## Rh₃Ni₅ (I4̄m2)
HSE results
calculated band gap: 0.0 eV

## ordered K₂Na₀.₂₅Li₀.₇₅As (Imm2), same cell size and shape as K₈NaLi₃P₄
GW (G₀W₀@r²SCAN) results
calculated band gap: 1.2 eV

## CaCoNiPb₂ (P4₂/mmc)
DFT-LDA results
calculated band gap: 0.0 eV

## CrAs₂Se₆ (R3), under biaxial strain of +1.6% in the (0001) plane
HSE results
calculated band gap: 0.0 eV

## KAuPSe₃ (C2/m), ε = +2.4% along [100], all other strain components zero
ωB97X results
calculated band gap: 6.5 eV
measured: unstrained KAuPSe3 (C2/m): band gap 1.93 eV (powder, 295 K, diffuse reflectance absorption edge)

## Hf2Ni4ZnAl (P-3m1)
DFT-LDA results
calculated band gap: 0.0 eV

## Ta₂VWN₄ (P3m1), under biaxial strain of -1.2% in the (0001) plane
MVS results
calculated band gap: 0.0 eV

## Sc₂Ge₂O₅ (P3̄m1)
HSE results
calculated band gap: 1.6 eV

## C₁₈H₄F₄N₄Se₄ (P1̄), same cell size and shape as C₁₈H₄F₄N₄S₄
r²SCAN+D3(BJ) results
calculated band gap: 1.2 eV

## Pb₆CdSnSe₈ (P2/m), ε = -1.5% along [100], all other strain components zero
HSE results
calculated band gap: 0.4 eV

## C₈H₂Cl₄O₄ (C2/m)
HSE06+D3 results
calculated band gap: 4.6 eV

## CuCoSb₂O₇ (C2), external pressure of 8 GPa
TM results
calculated band gap: 0.0 eV